crystal  symmetry  system  theory  remark  top zone-centre optical mode [cm^-1]  measured
Ga2Y4O  I4/mmm, no. 139  -  MACE-MPA-0 (machine-learned potential)  without LO-TO splitting  402  -
Al6AsSb5  P3m1, no. 156  -  PET-OMAD-S (machine-learned potential)  without LO-TO splitting  346  -
SnCaTe2  R-3m, no. 166  -  DFT-PBEsol  without LO-TO splitting  183  -
AgNa2Br3  Immm, no. 71  -  DFT-r2SCAN  without LO-TO splitting  162  -
Fe2Mn  Cmcm, no. 63  (100) plane strained biaxially by -1.2%  PET-OMat-S (machine-learned potential)  without LO-TO splitting  315  -
Cs2SeF2Cl4  I4/mmm, no. 139  +2.25% [110] uniaxial strain  PET-MAD-S 1.6 (machine-learned potential)  without LO-TO splitting  435  -
Zr2Zn  I4/mmm  -  DFT-HSE06  without LO-TO splitting  205  -
cubic strontium chloride  -  (111) plane strained biaxially by -1.2%  DFT-r2SCAN  without LO-TO splitting  188  -
BiAsTe2S  P2/m, no. 10  -  rVV10  without LO-TO splitting  221  -
2H-CuAlO2  P63/mmc  -  DFT-r2SCAN  without LO-TO splitting  862  CuAlO2 (rhombohedral delafossite, R-3m): highest zone-centre phonon 767.2 cm⁻¹ (Raman spectroscopy)
Zr2RuIn  P4/mmm  at 16 GPa  PET-OMAD-S (machine-learned potential)  without LO-TO splitting  245  -
rock salt indium monotelluride  -  +2.4% biaxial strain parallel to (111), zero out-of-plane strain  MACE-MPA-0 (machine-learned potential)  without LO-TO splitting  53  -
PdCeAs  P63/mmc, no. 194  -  DFT-PBEsol  without LO-TO splitting  231  -
Cu2RhHf3  P4/mmm, no. 123  -  SevenNet-l3i5 (machine-learned potential)  without LO-TO splitting  156  -
In2AuLa3  P4/mmm, no. 123  -  HSE12  without LO-TO splitting  113  -
ordered LiGa0.5Al0.5Se2  I-42m, no. 121  -  DFT-r2SCAN  without LO-TO splitting  401  -
Sc2CuLiTe4  I-42m, no. 121  -  HSE12  without LO-TO splitting  291  -
WC-type zirconium monotelluride  -  +1.5% [11-20] uniaxial strain  WC  without LO-TO splitting  203  -
Zn2CuY3  P4/mmm, no. 123  -  DFT-HSE06  without LO-TO splitting  154  -
ordered Cd0.125Zn0.875Te  P3m1, no. 156  -  PET-MAD-S 1.6+D3(BJ) (machine-learned potential)  without LO-TO splitting  209  -
Zn3BeTe4  Pm, no. 6  -  DFT-PBEsol  without LO-TO splitting  441  -
SrSc2ZrO6  P-3m1  -  DFT-r2SCAN  without LO-TO splitting  809  -
Na2HgSnSSe3  Cm  -  DFT-PBEsol  without LO-TO splitting  320  -
ordered Na1.5Li0.5SrO2  Cm, no. 8  +2% biaxial strain parallel to (100), zero out-of-plane strain  DFT-r2SCAN  without LO-TO splitting  461  -
AuNb7  P4/mmm, no. 123  under an applied pressure of 8 GPa  DFT-HSE06  without LO-TO splitting  263  -
ordered ScZr0.5Ti0.5Ag4  I4/mmm, no. 139  -  DFT-PBEsol  without LO-TO splitting  241  -
spinel V2MgO4  -  +3% biaxial strain parallel to (001), zero out-of-plane strain  MACE-MPA-0 (machine-learned potential)  not the ground state; without LO-TO splitting  530  -
GaLiRb2F6  Fm-3m, no. 225  -  DFT-PBEsol  without LO-TO splitting  494  -
Al4NAs2P  I-4  -  DFT-PBEsol  without LO-TO splitting  581  -
RbGaH4  F-43m  +1% biaxial strain in the (111) plane  DFT-r2SCAN  without LO-TO splitting  1867  -
BiSb3P4O4  P1, no. 1  -  rVV10  without LO-TO splitting  963  -
In2Ga3N4Sb  Imm2, no. 44  -  PET-MAD-S 1.6 (machine-learned potential)  without LO-TO splitting  663  -